Calculated properties

TiCuAl2 (P4/mmm) was studied in DFT (PBEsol) (remark: without LO-TO splitting), where its top zone-centre optical mode equals 382 cm⁻¹. Within DFT (PBEsol), YAu2AgGa2 (P-3m1) is found to have a bulk elastic modulus of 106 GPa. chalcopyrite ZnGeP2 (I-42d) was studied in DFT (PBEsol), where its atomic volume equals 20 Å³ per atom. Experimentally, it has a volume of 20.05 Å³/atom (diffraction). BaCu2O2 (I41/amd) (+2.25% shear strain between [001] and [100]) was studied in r2SCAN meta-GGA, where its ΔE vs. the undeformed cell equals 0.483 meV/atom and its shearing stress equals 0.417 GPa. Within r2SCAN+D3(BJ)-ATM, ordered Cd0.25Zn0.75Te (R3m) is found to have a direction-averaged optical dielectric constant of 7.826 and a directionally averaged long-wavelength refractive index of 2.797. Within DFT (PBEsol), zircon-type BiVO4 (under biaxial strain of +1.6% in the (001) plane, other dimensions fixed) is found to have a ΔE vs. the undeformed cell of 5.124 meV/atom and a mean in-plane stress (negative in compression) of 3.411 GPa. Ni2CuAl (Fmmm) was studied in r2SCAN-L, where its atomic volume equals 11 Å³ per atom. Within BEEF-vdW, Sn6SiC (P3m1) is found to have an electronic DOS in a window of about ±0.2 eV centered on the Fermi energy of 0.309 states/eV per atom. Within r2SCAN meta-GGA, Rb2TlInO4 (P2/m) (+1% biaxial strain in the (010) plane) is found to have a maximum distance from In to its first-shell neighbors of 2.253 Å and a strain perpendicular to the (010) plane of -0.744 %. Within DFT (PBEsol), ZnSnP2 (P-4m2) is found to have a calculated band gap of 0.5 eV. Experiment gives ZnSnP2 (I-42d) a band gap of 1.66 eV. Within r2SCAN meta-GGA, AlN (P42/mnm) is found to have a crystallographic density Dx of 3.150 g/cm^3, an avg. NN distance rNN of 1.862 Å, a lattice parameter a of 5.282 Å, a cell length c of 3.098 Å and a shortest interatomic distance involving Al of 1.862 Å. When AlN (point group 6mm, P63mc) is measured, the density is 3.26 g/cm³. Within GFN1-xTB (tight binding), HfTi3C2N2 (I4/mmm) (remark: without LO-TO splitting) is found to have a top zone-centre optical mode of 715 cm⁻¹. Within r2SCAN meta-GGA, ordered Cd0.5Hg0.5Se (Cm) (under biaxial strain of +1.5% in the (001) plane) is found to have a minimum optical phonon frequency ω_min at the Γ point (imaginary modes negative) of 20.44 cm⁻¹. Gd3GaO (Pm-3m) (-1.2% strain applied along the [001] axis) was studied in HSE12s (remark: not the ground state), where its atomic volume equals 22 Å³ per atom. Within r2SCAN meta-GGA, CsZnBiF6 (P312) is found to have a ΔHf of -2.7 eV/atom. Cs2SeI4 (I4/mmm) was studied in DFT (PBEsol), where its static dielectric constant κ equals 7. Within r2SCAN meta-GGA, Ag3VS2Te2 (Cmm2) is found to have a directionally averaged hole effective mass (harmonic mean) of 0.519 m0. Cs4Pt2S2TeSe (Cm) (at 4 GPa) was studied in HSE06 hybrid DFT, where its calculated minimum direct band gap equals 2.311 eV. Within r2SCAN meta-GGA, Co2SbAsS2 (P21) (+1% strain applied along the [001] axis) is found to have a ΔE vs. the undeformed cell of 1.376 meV/atom and a σ (uniaxial, tension positive) of 2.814 GPa. ordered Nb2In0.5Ga0.5C (P-6m2) was studied in MACE-MPA-0 (machine-learned potential), where its atomic volume equals 16 Å³ per atom. Within HISS, MgHf3N4 (Pm-3m) is found to have an atomic volume of 11 Å³ per atom. A15 Fe (Pm-3n) was studied in PET-OMat-S (machine-learned potential) (remark: without LO-TO splitting), where its top zone-centre optical mode equals 359 cm⁻¹. Within HISS, Li2RhGa (F-43m) is found to have an atomic volume of 13 Å³ per atom. In experiments on it, the volume is 13.72 Å³/atom (diffraction). Within SCAN, NaLaTi2O6 (C2/m) (remark: doubtful: it includes the strain energy of another functional's geometry) is found to have a ΔHf of -3.3 eV/atom.